First-principles data

When TeMoO6 [P4/mmm] is calculated with PET-OMat-S (machine-learned potential), the Voigt–Reuss–Hill shear modulus is 132.8 GPa, the E_VRH is 319.3 GPa, the elastic stiffness coefficient c11 is 330.3 GPa, the elastic stiffness coefficient c12 is 193.3 GPa, the elastic stiffness coefficient c13 is 4.54 GPa and the elastic stiffness coefficient c33 is 544.0 GPa.
When Sb3Ga4As7 [R3m] is calculated with PET-MAD-S 1.6 (machine-learned potential) (remark: doubtful: the cells may differ in a second way, such as a distortion that only some of them made, so their differences needn't come from the stated change), the Voigt–Reuss–Hill shear modulus is 31.39 GPa, the E_VRH is 77.64 GPa, the elastic stiffness coefficient c11 is 107.1 GPa, the elastic stiffness coefficient c12 is 31.70 GPa, the elastic stiffness coefficient c13 is 29.05 GPa and the elastic stiffness coefficient c33 is 62.93 GPa.
We ran SevenNet-0 (machine-learned potential) on ZnHgMgTe3 [Cm] and found that its Voigt–Reuss–Hill shear modulus is 11.73 GPa, its E_VRH is 31.78 GPa, its maximum zone-centre vibrational frequency of the computational cell is 256.4 cm^-1 and its configurational energy relative to the ordered P3m1 structure containing 33% unlike pairs is 3.236 meV/atom.
We ran DFT-PBE on metacinnabar (mercury(II) sulfide) (fixed CdS cell) and found that its Voigt–Reuss–Hill shear modulus is 13.26 GPa, its E_VRH is 37.16 GPa, its elastic stiffness coefficient c11 is 71.55 GPa, its elastic stiffness coefficient c12 is 58.47 GPa, its elastic stiffness coefficient c44 is 21.20 GPa and its Poisson's ratio (Voigt–Reuss–Hill average) is 0.401. In the lab, unstrained HgS (β, F-43m) shows a C11 of 81.3 GPa (300 K), a C12 of 62.2 GPa (300 K) and a C44 of 26.4 GPa (300 K).
We ran PET-OMAD-S (machine-learned potential) on Ga2PAs [P-4m2] (fixed In2PAs cell) and found that its Voigt–Reuss–Hill shear modulus is 31.87 GPa, its E_VRH is 65.11 GPa, its elastic stiffness coefficient c11 is 65.93 GPa, its elastic stiffness coefficient c12 is -3.41 GPa, its elastic stiffness coefficient c13 is 4.68 GPa and its elastic stiffness coefficient c33 is 60.29 GPa.
When BiAs (bismuth arsenide) [R3m] is calculated with DFT-PBEsol, the Voigt–Reuss–Hill shear modulus is 26.99 GPa, the E_VRH is 68.56 GPa, the elastic stiffness coefficient c11 is 114.5 GPa, the elastic stiffness coefficient c12 is 32.09 GPa, the elastic stiffness coefficient c13 is 30.63 GPa and the elastic stiffness coefficient c33 is 56.99 GPa.
We ran DFT-r2SCAN on zinc blende gallium(III) antimonide and found that its Voigt–Reuss–Hill shear modulus is 31.86 GPa, its E_VRH is 79.42 GPa, its elastic stiffness coefficient c11 is 83.46 GPa, its elastic stiffness coefficient c12 is 36.54 GPa and its elastic stiffness coefficient c44 is 39.10 GPa. Experimentally, it has a shear modulus of 34.2 GPa (isotropic average of measured elastic constants), a Young's modulus of 85 GPa (polycrystal, 298 K), a C11 of 88.5 GPa (cubic, 298 K), a C12 of 40.33 GPa (single crystal, 293 K, ultrasonic) and a C44 of 43.3 GPa (single crystal, 298 K, adiabatic).
When 4H-germanium is calculated with GFN1-xTB (tight binding), the Voigt–Reuss–Hill shear modulus is 31.02 GPa, the E_VRH is 81.04 GPa, the elastic stiffness coefficient c11 is 113.8 GPa, the elastic stiffness coefficient c12 is 53.29 GPa, the elastic stiffness coefficient c13 is 42.36 GPa and the elastic stiffness coefficient c33 is 123.9 GPa. Measurements on Ge (Fd-3m) find a shear modulus of 54.8 GPa and a Young's modulus of 133 GPa (single crystal, 298 K, whisker, along its axis).